Experiment gives unstrained As2Se3 (C2/m) a volume of 23.13 Å³/atom (diffraction). DFT-LDA gives As2Se3 (space group No. 12) (+1.5% (100) biaxial strain) a cell volume per atom of 22.6 Å³/atom.